| Formula | Symmetry | System | experimental value | Method | Remark | Result |
|---|---|---|---|---|---|---|
| orthorhombic HfSe2 | Pbca | - | HfSe2 (1T, P-3m1): smallest direct gap 2.02 eV (reflectivity) | HSE06 | - | theoretical smallest direct gap 1.569 eV |
| tetragonal V2Fe3Al | P4/mmm | - | - | r2SCAN | - | lattice constant a 2.852 Å; lattice constant c 8.579 Å; density 7.052 g/cm³; mean distance to the nearest neighbour 2.443 Å |
| SrSc2ZrO6 | P-3m1 | - | - | PBEsol | - | formation energy -3.35 eV per atom |
| Heusler YPd2Sn | - | at 7.5 GPa | YPd2Sn (Fm-3m) at ambient pressure: electron–phonon coupling constant 0.7 (polycrystal, by McMillan's formula, inverted McMillan formula from Tc and the Debye temperature) | PBEsol | - | lowest optical phonon at the zone centre (negative if imaginary) 84.62 cm⁻¹; electron-phonon coupling constant λ 0.988; electrons' mean free path at 300 K 2.745 nm |
| monoclinic IrRh2Te3S6 | C2/m | - | - | SCAN+rVV10 | doubtful: it includes the strain energy of another functional's geometry | energy of mixing from RhTeS2 and IrTeS2 in the R-3m structure 0.666 meV/atom |
| monoclinic BaCaPd | P21/m | on the lattice of BaCaNi | - | PET-OMat-S (machine-learned potential) | - | lowest optical phonon at the zone centre (negative if imaginary) 63.35 cm⁻¹ |
| rhombohedral SrGeTe2 | R-3m | on the lattice of CaGeTe2 | - | WC | - | theoretical smallest direct gap 1.550 eV |
| rhombohedral Al4BAs3Sb2 | R3m | at 1 GPa | - | PBEsol | - | lowest optical phonon at the zone centre (negative if imaginary) 35.90 cm⁻¹ |
| hexagonal ZrPdP | P-62m | - | - | r2SCAN | - | volume 16.0 Å³ per atom |
| tetragonal Ta3W5 | I-4m2 | - | - | HSE06 | - | theoretical band gap 0.00 eV |
| tetragonal Ti2Si | I4/mcm | - | - | r2SCAN | - | resistivity times mean free path, ρλ (along c) 12.42 10⁻¹⁶ Ω m²; energy relative to the P-62m structure -1.70 meV/atom |
| Zn6S3Se2Te | R3m | - | - | PET-OMat-S (machine-learned potential) | - | formation energy -0.69 eV per atom |
| tetragonal CuInSn | P42/mmc | - | - | PBEsol | without LO-TO splitting | highest zone-center phonon frequency 170 cm⁻¹ |
| tetragonal CaCo2Si2 | I4/mmm | - | - | MACE-MPA-0 (machine-learned potential) | without LO-TO splitting | highest zone-center phonon frequency 334 cm⁻¹ |
| tetragonal ordered Zr2Si0.75Ge0.25 | P422 | - | - | TM | - | volume 19.3 Å³ per atom |
| magnesite (MgCO3) | R-3c | -1.5% biaxial strain in the (0001) plane | MgCO3 (R-3c): thermal conductivity 7.95 W/(m K) (polycrystal, 99% dense, 308 K, measured on a machined disk); unstrained MgCO3 (R-3c): thermal conductivity 7.32 W/(m K) (polycrystal, 99% dense, 308 K, steady state); unstrained MgCO3 (magnesite, R-3c): thermal conductivity 5.83 W/(m K) (polycrystal, 298 K) | PET-OMat-S (machine-learned potential) | doubtful: differences from other cells or methods may come from unequal k-meshes, smearings or other settings | mean lattice thermal conductivity at 300 K 16.93 W/(m K); lattice thermal conductivity across the c axis at 300 K 16.69 W/(m K); lattice thermal conductivity along the c axis at 300 K 17.43 W/(m K); mean lattice thermal conductivity at 300 K with a single isotope of each element 17.27 W/(m K) |
| HfTaZnGa | I-4m2 | - | - | WC | - | density of states within about 0.2 eV of the Fermi level 0.565 states/eV per atom; mean Fermi velocity 4.702 10⁵ m/s |
| rhombohedral Ge4SnSe3Te2 | R3m | - | - | r2SCAN | without LO-TO splitting | highest zone-center phonon frequency 195 cm⁻¹ |
| monoclinic BaCa2I4Br2 | C2 | - | - | r2SCAN+D4 | doubtful | hole mass (harmonic mean over directions) 2.265 m_e |
| Ra3Sr3SO5 | Cm | - | - | HSE06 | doubtful: it includes the strain energy of another functional's geometry | energy of mixing from RaSrS2 and RaSrO2 in the R-3m structure 53.95 meV/atom |
| CaTiV2O8 | I-4m2 | - | - | r2SCAN | - | mean electron effective mass 1.14 electron masses |
| tetragonal Zn3CoN | P4/mmm | - | - | HSE12s | - | theoretical band gap 0.00 eV |
| orthorhombic Ti2Ta2SeS | Imma | - | - | rVV10 | - | density of states within about 0.4 eV of the Fermi level 0.611 states/eV per atom; shear modulus (Hill average) 45.05 GPa; Young's modulus (Hill average) 110.7 GPa; highest zone-centre vibration of the computed cell 322.4 cm⁻¹; energy of mixing from TiTaSe and TiTaS in the P4/nmm structure 3.118 meV/atom; Poisson's ratio (Hill average) 0.229 |
| monoclinic KAg2PO3S | Cm | on the lattice of KNa2PO3S | - | r2SCAN | - | static dielectric constant 10.2 |